| Crystal | Symmetry | System | Theory | Remark | Result | measured |
|---|---|---|---|---|---|---|
| tetragonal ZrSi4GeN8 | No. 82 | - | GFN1-xTB (tight binding) | doubtful: the cell is unstable against strain in DFT | B_0 178 GPa | - |
| monoclinic Bi2Sb2SeTe5 | No. 6 | 2D form, 2-layer slab | HSE06@PBE | - | theoretical bandgap energy 0.73 eV | - |
| monoclinic MnSbS2Br(010) slab | No. 12 | t_film = 5.7 Å | PET-OMat-S (machine-learned potential) | - | γ_surf 0.46 J m-2 | - |
| diiridium phosphide | - | slab cut parallel to the (111) plane, around 10 Å in thickness | revPBE | - | DOS within ~0.2 eV of E_F 0.344 states/eV per atom | - |
| rhombohedral MgZnO2(10-10) slab | No. 166 | t_film = 3.5 Å | PBE | - | average nearest-neighbor distance 1.991 Å; geometric slab thickness excluding atomic radii 2.341 Å; min. internuclear distance 1.964 Å | - |
| trigonal WSSe | No. 164 | 2D form, 2-layer slab | optB88-vdW | - | theoretical lowest direct bandgap 1.177 eV | WSSe (alloy, P63/mmc): optical gap 1.77 eV (1 layer, micro-photoluminescence peak) |
| orthorhombic In2B2As3P | No. 42 | - | PBE | - | E_f 0.16 eV/atom | - |
| shandite Ni3Pb2S2 | - | In incorporated on the Pb sublattice (InPb) (8-fold site), 1 in every 8 substituted | PBEsol | - | theoretical HOMO-LUMO gap 0.000 eV | - |
| orthorhombic CoNiSi2 | No. 25 | - | LDA | doubtful: it includes the strain energy of another functional's geometry | E_f -0.46 eV/atom | - |
| orthorhombic SrCaTiSnO6 | No. 47 | - | rigid-ion Morse (force field) | - | highest zone-center phonon frequency of the computed cell 824.0 cm^-1 | - |
| HfTiN2 | P4/mmm | neutral Ti vacancy, 32-atom cell | PBEsol | - | DOS within ~0.4 eV of E_F 0.386 states/eV per atom | - |
| trigonal In2PSb(11-20) slab | No. 156 | t_film = 6.6 Å | PBEsol | - | γ_surf 0.45 J m-2 | - |
| monoclinic Mg2CdZnS2O2 | No. 6 | - | SevenNet-0 (machine-learned potential) | - | E_f -1.41 eV/atom | - |
| rutile-type vanadium(II) fluoride(001) slab | - | t_film = 6.5 Å | PW91 | - | WF 2.46 eV | - |
| monoclinic H4MgZnO4 | No. 12 | - | MACE-MPA-0+D3(BJ) (machine-learned potential) | - | B_0 71 GPa | - |
| full-Heusler FeCo2Ge | - | neutral Co on the Ge site (CoGe), cell size N_atoms = 32 | PBEsol | - | average outward movement of the atoms coordinating the defect site 0.038 Å; maximum displacement of a host atom from its unrelaxed position 0.090 Å | - |
| MnP-type platinum silicide | - | neutral Si on the Pt site (SiPt), Pt-rich environment, 32 atoms per supercell | SevenNet-l3i5 (machine-learned potential) | - | E_f 3.39 eV | - |
| In3PSb2 | Imm2 | (010) surface, 6.7 Å film | HSE06+D3(BJ) | - | theoretical lowest direct bandgap 1.353 eV | - |
| MgSc2Al | - | slab cut parallel to the (110) plane, approx. thickness 7 Å, Cd instead of the outermost Mg | PBE | - | DOS within ~0.2 eV of E_F 1.079 states/eV per atom | - |
| Pt4SSe7 | - | Sb substituting for Pt (site 1 of 3) in a sheet, 1 in 8 | HSE06 | - | theoretical maximum gap around the Fermi energy 1.123 eV; theoretical HOMO-LUMO gap 0.550 eV; largest atomic spin magnetic moment 0.111 μ_B | - |
| trigonal In3PAsSb(11-20) slab | No. 156 | t_film = 4.4 Å | PBEsol | - | E_vac − E_CBM 3.64 eV | - |
| rhombohedral HfSiC2(11-20) slab | No. 160 | t_film = 9.9 Å | HSE06@PBE | - | theoretical bandgap energy 1.49 eV | - |
| trigonal HgZnS2(11-20) slab | No. 156 | t_film = 3.9 Å | PBEsol | - | ionization potential 6.10 eV | - |
| tetragonal CdSiBi2(110) slab | No. 122 | t_film = 4.6 Å | HSEsol | - | theoretical bandgap energy 0.80 eV | - |
| orthorhombic Co2Ni2Cu(001) slab | No. 71 | t_film = 18.6 Å | PBEsol | - | average nearest-neighbor distance 2.405 Å; geometric slab thickness excluding atomic radii 17.16 Å; min. internuclear distance 2.374 Å | - |
| WMo2S3Se3 | Cm | sheet, 2 layers | PBEsol | doubtful | E_vac − E_CBM 3.84 eV | - |
| Ti2HfCN2 | I4/mmm | (110) surface, 8.9 Å film | r2SCAN | doubtful: it includes the strain energy of another functional's geometry | γ_surf 1.39 J m-2 | - |
| orthorhombic GaAl2P2As | No. 44 | neutral Al on the Ga site (AlGa), 30-atom cell, chemical potentials of the pure elements | PBEsol | - | E_f -0.30 eV | - |
| WMo | Cmmm | (010) surface, 6.7 Å film | r2SCAN | - | γ_surf 3.36 J m-2 | - |
| CrW3C2N2 | Fmm2 | neutral Cr-on-W antisite (next to 4 C and 2 N), under -2.4% of biaxial strain in the (001) plane (on the ordered crystal's own axes), 24-atom cell, from the pure elements | PBEsol | - | E_f -0.17 eV | - |
| hexagonal CaCdGeP2 | No. 186 | Ag incorporated on the Cd sublattice (AgCd), 1 in every 6 substituted | r2SCAN | doubtful: the moment doesn't fit the electron count, so bands are partly filled on this k-mesh | total spin moment per cell 0.556 μ_B; largest atomic spin magnetic moment 0.043 μ_B | - |
| monoclinic Al6As4SbP | No. 8 | - | HSE06 | doubtful: it includes the strain energy of another functional's geometry | alloy formation enthalpy from the Imm2 parent compounds Al3As2Sb and Al3As2P 9.395 meV per atom | - |